Y2HfS5 in Cmcm, No. 63 / HSE06 / calculated E_g (direct) 2.99 eV / calculated band gap including spin-orbit coupling 2.71 eV / calculated spin-orbit-corrected direct band-gap energy 2.98 eV
LiAmSe2 in R-3m, No. 166 / HSE06 / calculated E_g (direct) 1.60 eV
K3I2Br in Immm, No. 71 / HSE06 / calculated E_g (direct) 5.01 eV / calculated band gap including spin-orbit coupling 4.72 eV / calculated spin-orbit-corrected direct band-gap energy 4.72 eV
Y2GeO5 in C2/c / HSE06 / calculated E_g (direct) 5.86 eV / calculated band gap including spin-orbit coupling 5.86 eV
C16H11FeNO5S2 in P-1, No. 2 / r²SCAN+rVV10 / calculated E_g (direct) 2.61 eV
LiGdCu2F8 in I222, No. 23 / HSE06 / calculated E_g (direct) 5.32 eV
Li2BaSbH in Cmcm / HSE06 / calculated E_g (direct) 1.26 eV / calculated band gap including spin-orbit coupling 1.16 eV / calculated spin-orbit-corrected direct band-gap energy 1.16 eV
TlMn(SeO4)2 in C2/m, No. 12 / HSE06 / calculated E_g (direct) 2.73 eV / calculated band gap including spin-orbit coupling 2.65 eV
lanthanum orthotellurate in P321, No. 150 / HSE06 / calculated E_g (direct) 4.73 eV / calculated band gap including spin-orbit coupling 4.72 eV / calculated spin-orbit-corrected direct band-gap energy 4.72 eV; vs experiment: La2TeO6 (P212121): band gap 4.3 eV (powder, diffuse reflectance), optical gap 4.3 eV (roughly, at an unstated temperature, from a diffuse-reflectance Tauc plot, on a powder)
C28H22Ag2Cl2O8 in P-1, No. 2 / HSE06 / calculated E_g (direct) 2.62 eV / calculated band gap including spin-orbit coupling 2.62 eV
half-Heusler FeZrTe / r2SCAN / calculated E_g (direct) 1.92 eV / calculated band gap including spin-orbit coupling 1.35 eV
Ca2FeMoO6 in C2/m, No. 12 / HSE06 / calculated E_g (direct) 1.16 eV
AgCoPO4 in I-4 / r²SCAN+U / calculated E_g (direct) 2.53 eV
PrSiP3 in Pna21, No. 33 / r2SCAN (remark: 4f levels left out) / calculated E_g (direct) 0.67 eV
rubidium iodate in R3m, No. 160 / HSE06 / calculated E_g (direct) 3.97 eV / calculated band gap including spin-orbit coupling 3.74 eV / calculated spin-orbit-corrected direct band-gap energy 3.74 eV; vs experiment: band gap 4.0 eV (powder), optical gap 4.0 eV (at an unstated temperature)
SrCaI2Br2 in C2/m / HSE06 / calculated E_g (direct) 5.07 eV / calculated band gap including spin-orbit coupling 4.67 eV / calculated spin-orbit-corrected direct band-gap energy 4.83 eV
RbBaVSe4 in P21/m / r²SCAN+rVV10 / calculated E_g (direct) 1.38 eV
C17H11Cl2N3Zn in P-1, No. 2 / HSE06 / calculated E_g (direct) 2.30 eV / calculated band gap including spin-orbit coupling 2.29 eV
C28H24N6 in P-1 / HSE06 / calculated E_g (direct) 3.89 eV / calculated band gap including spin-orbit coupling 3.88 eV
CsK2OI in P4/mmm, No. 123 / HSE06 / calculated E_g (direct) 1.67 eV / calculated band gap including spin-orbit coupling 1.67 eV / calculated spin-orbit-corrected direct band-gap energy 1.67 eV
RbKRhF6 in P3m1, No. 156 / HSE06 / calculated E_g (direct) 2.38 eV
C7H8N2O8 in P-1, No. 2 / HSE06 / calculated E_g (direct) 4.03 eV / calculated band gap including spin-orbit coupling 4.02 eV
C16H16BrNO2 in P-1, No. 2 / HSE06 / calculated E_g (direct) 4.23 eV / calculated band gap including spin-orbit coupling 4.16 eV
C12H18AgN5O3S in Pmn21, No. 31 / HSE06 / calculated E_g (direct) 4.57 eV / calculated band gap including spin-orbit coupling 4.50 eV
Cs3PmV2O8 in P-3m1, No. 164 / HSE06 (remark: 4f levels left out) / calculated E_g (direct) 5.04 eV
Rb2PdSe2 in Immm, No. 71 / HSE06 / calculated E_g (direct) 2.48 eV / calculated band gap including spin-orbit coupling 1.82 eV
ZrSnSe4 in Imm2, No. 44 / r²SCAN+rVV10 / calculated E_g (direct) 0.95 eV / calculated band gap including spin-orbit coupling 0.42 eV
CoO(SO4) in C2/c, No. 15 / HSE06 / calculated E_g (direct) 0.83 eV
PtTe2F in C2/m, No. 12 / HSE06 / calculated E_g (direct) 0.63 eV / calculated band gap including spin-orbit coupling 0.39 eV / calculated spin-orbit-corrected direct band-gap energy 0.54 eV
PbMgCo2F8 in P2/m / r²SCAN+U / calculated E_g (direct) 3.74 eV / calculated band gap including spin-orbit coupling 3.72 eV
Tl2Cd3Cl8 in C2/m, No. 12 / HSE06 / calculated E_g (direct) 4.65 eV / calculated band gap including spin-orbit coupling 4.40 eV / calculated spin-orbit-corrected direct band-gap energy 4.52 eV
C12H19O4P in P21, No. 4 / HSE06 / calculated E_g (direct) 5.54 eV / calculated band gap including spin-orbit coupling 5.52 eV